Simulation summary

formula & symmetry & system & observed & method & result \\
\hline
Pd-Au-Cu compound Pd$_5$AuCu$_8$ & No. 38 & at p = 5 GPa & - & DFT-PBEsol & electronic density of states near the Fermi level (within about 0.4 eV) 0.431 states/eV per atom \\
Sn3Si3N8 & Pm & - & - & DFT-HSE06 & theoretical bandgap 2.9 eV \\
C$_{14}$H$_{12}$O$_8$S$_4$ & No. 2 & under uniaxial strain of +1.2% in the [100] direction & - & HSE06+D3(BJ) & theoretical bandgap 1.6 eV \\
BaCuSO & No. 47 & under uniaxial strain of +0.75% in the [001] direction & - & vdW-DF3-opt2 & V/N 20 Å³/atom \\
Ta2Mn3Al & Cmmm & -2.4% biaxial strain in the (001) plane & - & PBEsol+DMFT & largest paramagnetic-state d-shell local moment at long times 0.566 μ_B; max. instantaneous d moment 1.904 μ_B; quasiparticle mass renormalisation 1.569 \\
Na2ZrSeO6 & R-3 & - & - & M06-HF & theoretical bandgap 11.4 eV \\
VPt3 & P63/mmc & - & VPt3 (Pm-3m): volume 14.49 Å³/atom (diffraction) & MACE-MPA-0 (machine-learned potential) & V/N 15 Å³/atom \\
MgSc$_2$Se$_2$Te$_2$ & No. 5 & - & - & DFT-PBEsol & E$_f$ -1.1 eV atom⁻¹ \\
cubic PbVO3 & Pm-3m & - & - & DFT-r2SCAN & electronic density of states near the Fermi level (within about 0.2 eV) 0.312 states/eV per atom; spin polarisation of the electronic states near the Fermi level 99.83 %; maximum spin magnetic moment on a single atom 1.069 μ_B \\
Fe-Mn-Pd compound FeMn$_6$Pd & No. 25 & - & - & optB88-vdW & net magnetization 0.0 Bohr magnetons per atom \\
MgReS4 & Cmmm & - & - & PET-OMat-S (machine-learned potential) & E$_f$ -0.4 eV atom⁻¹ \\
molybdenum tungsten antimonide MoWSb$_3$ & No. 8 & at p = 4 GPa & - & DFT-r2SCAN & V/N 21 Å³/atom \\